NbSi$_{4}$Ti [Amm2, no. 38]
functional: TM
DOS within ~0.2 eV of E$_{F}$: 0.417 states/eV per atom

CoRuScZr [P4mm, no. 99], +2.4% biaxial strain in (100), no Poisson relaxation
functional: DFT-PBEsol
lowest zone-centre optic mode frequency (negative when imaginary): 109.7 cm-1

tungstenite (tungsten disulfide) [P6$_{3}$/mmc, no. 194], -1.5% [1-100] uniaxial strain
functional: rev-vdW-DF2
lowest zone-centre optic mode frequency (negative when imaginary): 25.29 cm-1
isotropic average of the lattice thermal conductivity tensor at 300 K: 122.3 W/m·K
κ$_{L}$ perpendicular to c at 300 K: 182.0 W/m·K
lattice thermal conductivity κ$_{L}$ along c at 300 K: 2.971 W/m·K
isotropic average of the lattice thermal conductivity tensor at 300 K in the absence of isotopic disorder: 166.1 W/m·K
observed: unstrained WS2 (P63/mmc): thermal conductivity 53 W/(m K) (bilayer), thermal conductivity 124 W/(m K) (in the basal plane, 295 K), thermal conductivity 2.9 W/(m K) (along c, 295 K, frequency-domain thermoreflectance)

ordered TiS$_{1.25}$Te$_{0.75}$ [P3m1, no. 156], +2.4% [11-20] uniaxial strain
functional: r2SCAN+D3(BJ)
lowest zone-centre optic mode frequency (negative when imaginary): 15.37 cm-1

niobium nitride [Pm-3m, no. 221], lattice parameters set to NbO values
functional: DFT-PBEsol
remark: without LO-TO splitting
highest optical phonon frequency at Γ: 551 cm-1

Ni$_{6}$TaTl [P4/mmm, no. 123]
functional: DFT (LDA)
volume: 12.1 Å3/atom

HfRuSn [F-43m, no. 216]
functional: DFT-r2SCAN
calculated bandgap energy: 0.00 eV

Cs$_{2}$Se$_{4}$TlV [I-42m, no. 121], under 1 GPa
functional: DD-r2SCANH
calculated bandgap energy: 2.86 eV

Cu$_{4}$PdSb [F-43m, no. 216], under 12 GPa
functional: DFT-HSE06
DOS within ~0.2 eV of E$_{F}$: 0.326 states/eV per atom

Al$_{3}$PtTiW [Amm2, no. 38], -2% [010] uniaxial strain
functional: DFT-PBEsol
remark: without LO-TO splitting
highest optical phonon frequency at Γ: 376 cm-1

AsIn$_{4}$N$_{3}$ [Pm, no. 6]
functional: DFT-r2SCAN
theoretical density: 6.548 g/cc
average nearest-neighbor distance: 2.221 Å
unit-cell edge length a: 6.078 Å
b lattice parameter: 3.688 Å
c: 6.520 Å
β angle of the conventional unit cell: 90.71 °

SeTe$_{5}$Zn$_{6}$ [P3m1, no. 156]
functional: DFT-PBEsol
remark: doubtful
relative permittivity ε$_{r}$ (electronic contribution, averaged over directions): 8.672
isotropic average of the lattice thermal conductivity tensor at 300 K: 9.428 W/m·K
κ$_{L}$ perpendicular to c at 300 K: 10.09 W/m·K
lattice thermal conductivity κ$_{L}$ along c at 300 K: 8.109 W/m·K
isotropic average of the lattice thermal conductivity tensor at 300 K in the absence of isotopic disorder: 9.742 W/m·K
long-wavelength refractive index n$_{∞}$ averaged over polarisation directions: 2.945

Al$_{2}$MgSe$_{4}$ [R-3m, no. 166]
functional: DFT (LDA)
remark: doubtful: it includes the strain energy of another functional's geometry
ΔE (vs. P-42m phase): -1.77 meV/atom

NaRhTe2 [R-3m]
functional: DFT-HSE06
calculated bandgap energy: 0.68 eV

AuH$_{5}$Na$_{2}$ [I4mm, no. 107]
functional: DFT-PBEsol
static relative permittivity: 8.4

CrRh4 [I4/mmm]
functional: DFT-PBEsol
lowest zone-centre optic mode frequency (negative when imaginary): 108.9 cm-1

Cu$_{3}$LiNi$_{8}$ [P-3m1, no. 164]
functional: DFT-r2SCAN
magnetization M: 0.42 μB per atom

CoGaIrSc [F-43m, no. 216]
functional: DFT-r2SCAN
remark: without LO-TO splitting
highest optical phonon frequency at Γ: 293 cm-1

calcium indate [Cmcm, no. 63], +0.5% isotropic strain within the (100) plane
functional: DFT-HSE06
calculated minimum direct energy gap: 3.319 eV
strain energy: 0.649 meV/atom
mean in-plane normal stress in the tension-positive convention: 1.643 GPa
observed: unstrained CaIn2O4 (orthorhombic, Pnma): band gap 3.88 eV (powder, diffuse reflectance)

2H-WSe2 [P63/mmc]
functional: BEEF-vdW
calculated bandgap energy: 1.30 eV
observed: band gap 1.16 eV (single crystal, indirect, photocurrent spectroscopy)

Cu$_{2}$GaLa [R-3m, no. 166]
functional: AM05
formation enthalpy: -0.32 eV/atom

hafnium digermanide [Cmcm, no. 63]
functional: DFT-HSE06
formation enthalpy: -0.51 eV/atom

ordered Nb$_{0.5}$Ta$_{1.5}$Ru [Amm2, no. 38]
functional: DFT (LDA)
DOS within ~0.4 eV of E$_{F}$: 0.818 states/eV per atom

TaZnSi2 [P4/mmm], on the lattice of TaZnAl2
functional: DFT-r2SCAN
average nearest-neighbor distance: 2.771 Å
mean bond length between the Si site and its 12 nearest neighbours: 2.783 Å

NiWO4 [P2/c], +1.5% biaxial strain in the (010) plane, other dimensions held
functional: r2SCAN+rVV10
remark: not the ground state
calculated bandgap energy: 1.71 eV
observed: NiWO4 (P2/c): optical gap 3.0 eV (from a Tauc plot that assumes an indirect gap, at room temperature, by optical absorption, on a platelet of compacted powder)

AuPd [R-3m, no. 166]
functional: BEEF-vdW
volume: 17.2 Å3/atom

MgScZr$_{2}$ [I-4m2, no. 119]
functional: DFT-r2SCAN
intrinsic resistivity at 300 K: 91.7 μΩ-cm

CaSb$_{2}$Sr$_{2}$ [P-3m1, no. 164]
functional: DFT (LDA)
C$_{33}$: 55.31 GPa
C$_{44}$: 21.29 GPa
ν$_{H}$: 0.315
v$_{L}$ (polycrystal): 3.596 km/s
isotropic aggregate V$_{S}$: 1.869 km/s
Debye temperature from elastic constants: 191.6 K

LaSe$_{3}$Y [Pnma, no. 62]
functional: DFT-PBEsol
K$_{0}$: 57 GPa

S$_{2}$Se$_{2}$SnW [P-3m1, no. 164]
functional: rVV10
K$_{0}$: 42 GPa

CrF$_{6}$Y [R-3, no. 148]
functional: PBEsol+SOC
maximum spin magnetic moment on a single atom: 2.782 μB
magnitude of the largest atomic orbital magnetic moment: 0.040 μB

BrCl$_{4}$IRb$_{2}$Se [I4mm, no. 107], [100]–[001] shear strain: +2.25%
functional: DFT-r2SCAN
remark: without LO-TO splitting
highest optical phonon frequency at Γ: 265 cm-1